DFT results

SCAN gives L11 PtCu in R-3m (+3% (11-20) biaxial strain) a density of states N(E) averaged over approximately EF ± 0.2 eV of 0.422 states/eV per atom and an avg. Fermi velocity vF of 7.687 10⁵ m/s.
PBEsol+SOC gives orthorhombic TaNb2Co2Mo in Cmmm a density of states N(E) averaged over approximately EF ± 0.2 eV of 0.926 states/eV per atom.
DFT (r2SCAN) gives rhombohedral PtCoO2 in R-3m a density of states N(E) averaged over approximately EF ± 0.2 eV of 0.118 states/eV per atom, a ħω_p (directional average) of 4.829 eV, an intraband plasma energy for polarisation parallel to the basal plane of 5.914 eV, a ρ × λ (directional average) of 22.22 10⁻¹⁶ Ω m² and a ρ0λ within the basal plane of 14.82 10⁻¹⁶ Ω m².
DFT (PBEsol) predicts that hexagonal La2InCuSi2 in P-6m2 has a density of states N(E) averaged over approximately EF ± 0.2 eV of 0.702 states/eV per atom, a VRH shear modulus G of 47.98 GPa, a Hill Young's modulus EH of 119.7 GPa, a single-crystal elastic constant C11 of 162.4 GPa, a single-crystal elastic constant C12 of 66.20 GPa and a single-crystal elastic constant C13 of 45.69 GPa.
vdW-DF-cx gives monoclinic Mn5Ir in C2/m (remark: not the ground state) a density of states N(E) averaged over approximately EF ± 0.2 eV of 1.360 states/eV per atom, a spin polarization P close to the Fermi level of 7.05 % and a max. atomic spin moment ms of 0.831 μ_B.
OFR2 gives In3SbTe2 in Immm (on the lattice of Sc3SbTe2) a density of states N(E) averaged over approximately EF ± 0.2 eV of 0.262 states/eV per atom.
hybrid DFT (HSE06) predicts that hexagonal Hf4RuAlC2 in P-6m2 has a density of states N(E) averaged over approximately EF ± 0.2 eV of 0.424 states/eV per atom.
r2SCAN+SOC gives Sr2Au in Fm-3m (on the lattice of Ba2Au) a density of states N(E) averaged over approximately EF ± 0.2 eV of 1.027 states/eV per atom and an avg. Fermi velocity vF of 3.266 10⁵ m/s.
In the lab, unstrained Fe3Si (Fm-3m) shows an ordered moment of 2.2 μB (for Fe). r2SCAN+rVV10 gives D03 Fe3Si (-2.4% uniaxial deformation along [110]) a density of states N(E) averaged over approximately EF ± 0.2 eV of 0.723 states/eV per atom, an avg. Fermi velocity vF of 4.010 10⁵ m/s, a spin polarization P close to the Fermi level of -42.91 %, a max. atomic spin moment ms of 2.654 μ_B, a total energy per atom referenced to zero strain of 1.601 meV per atom and a stress along the uniaxial loading direction (positive for tension) of -1.307 GPa.
DFT-LDA predicts that hexagonal HfZr2VN4 in P-6m2 has a density of states N(E) averaged over approximately EF ± 0.2 eV of 0.495 states/eV per atom.
rev-vdW-DF2 gives orthorhombic Ca2Mg2Au4AlGa in C222 ((010) in-plane biaxial strain of -4.5%, no out-of-plane cell relaxation) (remark: doubtful) a density of states N(E) averaged over approximately EF ± 0.2 eV of 0.396 states/eV per atom.
DFT (r2SCAN) gives orthorhombic TiCoCuAl in Pmm2 a density of states N(E) averaged over approximately EF ± 0.2 eV of 0.691 states/eV per atom, an avg. Fermi velocity vF of 3.386 10⁵ m/s, a ħω_p (directional average) of 4.241 eV and a ρ × λ (directional average) of 10.12 10⁻¹⁶ Ω m².
hybrid DFT (HSE06) predicts that tetragonal MgAu2Ga in P4/mmm has a density of states N(E) averaged over approximately EF ± 0.2 eV of 0.250 states/eV per atom.
DFT (r2SCAN) gives trigonal Zr2TaSiC4 in P3m1 (+3% (11-20) biaxial strain) a density of states N(E) averaged over approximately EF ± 0.2 eV of 0.393 states/eV per atom, a total energy per atom referenced to zero strain of 24.47 meV per atom and an avg. in-plane stress (+ = tension) of 8.988 GPa.
HISS gives tetragonal LaGa6Zn in P4/mmm a density of states N(E) averaged over approximately EF ± 0.2 eV of 0.257 states/eV per atom.
hybrid DFT (HSE06) predicts that hexagonal YCo3B2 in P6/mmm (P = 15 GPa) has a density of states N(E) averaged over approximately EF ± 0.2 eV of 0.291 states/eV per atom.
HSEsol gives tetragonal Ba2GaO4 in I4/mmm a density of states N(E) averaged over approximately EF ± 0.2 eV of 0.753 states/eV per atom.
DFT (PBEsol) predicts that rhombohedral Ba2ZnSi in R3m (using the Ba2AuSi cell parameters) has a density of states N(E) averaged over approximately EF ± 0.2 eV of 0.843 states/eV per atom, an avg. Fermi velocity vF of 2.416 10⁵ m/s, a ħω_p (directional average) of 2.093 eV, an intraband plasma energy for polarisation parallel to the basal plane of 2.171 eV, a Drude ħω_p (c-axis component) of 1.930 eV and a ρ × λ (directional average) of 33.15 10⁻¹⁶ Ω m².
DFT (r2SCAN) gives tetragonal CaCu2GaAl in I-4m2 a density of states N(E) averaged over approximately EF ± 0.2 eV of 0.439 states/eV per atom, a ħω_p (directional average) of 6.707 eV, an intraband plasma energy for polarisation parallel to the basal plane of 7.110 eV, a Drude ħω_p (c-axis component) of 5.817 eV, a ρ × λ (directional average) of 9.282 10⁻¹⁶ Ω m² and a ρ0λ within the basal plane of 8.235 10⁻¹⁶ Ω m².
r2SCAN+SOC predicts that BaCaIrAgN in Imma (+1% biaxial strain in the (001) plane) has a density of states N(E) averaged over approximately EF ± 0.2 eV of 0.432 states/eV per atom.
LDA (VWN) gives orthorhombic TaSi in Pnma (-1% uniaxial deformation along [001]) a density of states N(E) averaged over approximately EF ± 0.2 eV of 0.543 states/eV per atom.
HSEsol+SOC gives Y3Pt2NiGa3 in P-62m (remark: doubtful) a density of states N(E) averaged over approximately EF ± 0.2 eV of 0.507 states/eV per atom.
DFT-LDA predicts that cubic ScNi in Pm-3m has a density of states N(E) averaged over approximately EF ± 0.2 eV of 0.627 states/eV per atom and an avg. Fermi velocity vF of 6.219 10⁵ m/s.
DFT (PBEsol) predicts that hexagonal WTiRu6 in P-6m2 has a density of states N(E) averaged over approximately EF ± 0.2 eV of 1.209 states/eV per atom, a VRH shear modulus G of 126.2 GPa, a Hill Young's modulus EH of 332.8 GPa, a single-crystal elastic constant C11 of 456.9 GPa, a single-crystal elastic constant C12 of 234.0 GPa and a single-crystal elastic constant C13 of 211.4 GPa.
r2SCAN+rVV10 gives rhombohedral Mo4Se3 in R-3m (using the Bi4Se3 cell parameters) a density of states N(E) averaged over approximately EF ± 0.2 eV of 0.387 states/eV per atom, a spin polarization P close to the Fermi level of 56.26 % and a max. atomic spin moment ms of 2.705 μ_B.
DFT-LDA gives Hf2RhNi in P4/mmm a density of states N(E) averaged over approximately EF ± 0.2 eV of 0.971 states/eV per atom.
DFT (r2SCAN) gives hexagonal MnGa2Al6 in P-62m (remark: doubtful) a density of states N(E) averaged over approximately EF ± 0.2 eV of 0.298 states/eV per atom.
DFT-LDA gives rhombohedral Pt2Au3 in R-3m (-2% (0001) biaxial strain) a density of states N(E) averaged over approximately EF ± 0.2 eV of 0.446 states/eV per atom.
vdW-DF3-opt1 gives HfWN2 in P-6m2 a density of states N(E) averaged over approximately EF ± 0.2 eV of 0.401 states/eV per atom and an avg. Fermi velocity vF of 6.041 10⁵ m/s.
DFT-LDA gives cubic ZrNbMoPd in F-43m a density of states N(E) averaged over approximately EF ± 0.2 eV of 0.784 states/eV per atom and an avg. Fermi velocity vF of 3.769 10⁵ m/s.
vdW-DF-cx predicts that rhombohedral CoPdGe4 in R-3m (-3% (0001) biaxial strain) has a density of states N(E) averaged over approximately EF ± 0.2 eV of 0.353 states/eV per atom.
vdW-DF3-opt2 gives YPt5Te in P4/mmm a density of states N(E) averaged over approximately EF ± 0.2 eV of 0.472 states/eV per atom.